DFT results

Within DFT (r2SCAN), orthorhombic CdBeSe2 (#26) (remark: without LO-TO splitting) is found to have a highest optical phonon frequency at Γ of 513 cm-1. tetragonal NbSc2Si2 (#127) was studied in r²SCAN+SOC, where its electronic density of states near the Fermi level (within about 0.2 eV) equals 0.717 states/eV per atom. Within DFT (r2SCAN), tetragonal SnMnSr2O6 (#87) (under biaxial strain of -2.4% in the (001) plane) is found to have a lowest zone-center optical phonon frequency (negative if imaginary) of 120.8 cm-1. tetragonal Cu2AgBr4 (#82) (in the AgCu2I4 lattice) was studied in hybrid DFT (HSE06), where its electronic density of states near the Fermi level (within about 0.2 eV) equals 1.047 states/eV per atom. monoclinic Pt2Hf2Se7Te (#6) was studied in HSE12 (remark: doubtful), where its computed E_gap equals 0.42 eV. Within r²SCAN+D3(BJ), rhombohedral CdAsSe3 (#148) is found to have an E_f of -0.30 eV per atom. Within DFT (PBEsol), cubic Al6GaBN8 (#216) is found to have an E_f of -1.23 eV per atom. Within DFT (PBEsol), orthorhombic W2N (ditungsten nitride) (#58) (in the Nb2N lattice) is found to have a computed E_gap of 0.00 eV. Within PET-OMat-S (machine-learned potential), cubic PtErP (#216) is found to have an E_f of -1.08 eV per atom. Pb3SnSeTe3 (P4/mmm) (+1% biaxial strain in the (001) plane) was studied in DFT (PBEsol) (remark: without LO-TO splitting), where its highest optical phonon frequency at Γ equals 119 cm-1. monoclinic AgHfY (#11) was studied in DFT (r2SCAN), where its lattice parameter a equals 3.424 Å, its lattice parameter b equals 5.107 Å, its lattice parameter c equals 8.180 Å, its mass density equals 8.911 g/cm3, its ⟨dNN⟩ equals 2.960 Å and its mean Y–neighbor distance (12 nearest neighbors) equals 3.267 Å. Within DFT (r2SCAN), rhombohedral LuFrSe2 (#166) (under biaxial strain of +1.6% in the (10-10) plane) (remark: without LO-TO splitting) is found to have a highest optical phonon frequency at Γ of 167 cm-1. Rh2O3(II)-type indium oxide (under biaxial strain of -3% in the (010) plane) was studied in DFT (PBEsol), where its volume per atom equals 11.9 Å³/atom. As measured, unstrained In2O3 (R-3c) has a volume of 12.61 Å³/atom (diffraction). Within rSCAN, orthorhombic RuIrW2 (#65) (remark: doubtful) is found to have a Fermi velocity averaged over the Fermi surface of 5.712 10⁵ m/s. orthorhombic ordered In0.5Al0.5Bi (#59) was studied in hybrid DFT (HSE06), where its volume per atom equals 27.6 Å³/atom. Within DFT (PBEsol), monoclinic Ba5SeS3Te (#8) is found to have a GH of 23.03 GPa, a modulus of elasticity (Hill average) of 58.20 GPa, a ν_VRH of 0.264, a polycrystalline longitudinal sound velocity of 3.877 km s⁻¹ and a speed of sound (shear waves, polycrystal) of 2.196 km s⁻¹. Within r²SCAN+D4, Ca4Si2Se7S (Pm) (+0.8% biaxial strain in the (100) plane) is found to have a ⟨ε∞⟩ of 5.321 and a static refractive index n(0) averaged over directions of 2.307. triclinic GaIn5N4As2 (#1) was studied in vdW-DF2 (remark: doubtful: it includes the strain energy of another functional's geometry), where its E_f equals 0.18 eV per atom. SnCd6S3Te4 (Imm2) was studied in PET-MAD-S 1.6 (machine-learned potential), where its lowest zone-center optical phonon frequency (negative if imaginary) equals 25.46 cm-1. Within MACE-MPA-0 (machine-learned potential), tetragonal Sn2YCa (#123) is found to have a B0 of 46 GPa. MoAs2 (C2/m) (-0.8% biaxial strain in the (001) plane) was studied in hybrid DFT (HSE06), where its computed E_gap equals 0.00 eV. Experimentally, unstrained MoAs2 (C2/m) has a band gap of 0 eV (a metal, no gap). monoclinic ordered In0.25Ga0.75P (#6) (at p = 1.5 GPa) was studied in DFT (r2SCAN) (remark: without LO-TO splitting), where its highest optical phonon frequency at Γ equals 394 cm-1. Within evGW@r²SCAN, hexagonal Ca4N2ClI (#187) (uniaxial strain ∥ [11-20]: -3%) is found to have a computed E_gap of 4.09 eV. hexagonal AlSc3N (#194) was studied in DFT (r2SCAN), where its mass density equals 3.296 g/cm3, its ⟨dNN⟩ equals 2.364 Å, its lattice parameter a equals 6.208 Å, its lattice parameter c equals 5.309 Å and its mean bond length between the N site and its 6 nearest neighbours equals 2.179 Å. Within WC, cubic SnSr2 (#225) is found to have a volume per atom of 41.5 Å³/atom. Experimentally, SnSr2 (Pnma) has a volume of 37.94 Å³/atom (diffraction). Within OFR2, tetragonal ZnNb (#123) is found to have an electronic density of states near the Fermi level (within about 0.2 eV) of 0.456 states/eV per atom and a Fermi velocity averaged over the Fermi surface of 6.094 10⁵ m/s. Within HSEsol, orthorhombic MoSe3 (molybdenum triselenide) (#74) is found to have a computed E_gap of 0.00 eV. trigonal AuPt (#164) was studied in DFT (r2SCAN), where its volume per atom equals 16.4 Å³/atom. tetragonal K2RbCsOI2 (#107) was studied in SCAN+rVV10 (remark: doubtful), where its hole conductivity effective mass (directional harmonic mean) equals 1.939 m₀. rhombohedral Be2Cd2S3Se (#160) (uniaxial ε_[1-100] = -1.5%, ε⊥ = 0) was studied in DFT (r2SCAN) (remark: without LO-TO splitting), where its highest optical phonon frequency at Γ equals 620 cm-1. monoclinic ZnAu2SiSe2Te2 (#5) was studied in TASK, where its effective mass of electrons equals 0.45 m₀. Within r²SCAN-L, hexagonal Mo2N (dimolybdenum nitride) (#194) is found to have an electronic density of states near the Fermi level (within about 0.2 eV) of 0.826 states/eV per atom.